Calculated properties

1. B19 MoPt: PBE+D3 lattice constant a 4.460 Å, lattice constant b 2.722 Å, lattice constant c 4.919 Å; vs measured: a = 4.475, b = 2.729, c = 4.914 Å (on the paper's own axes)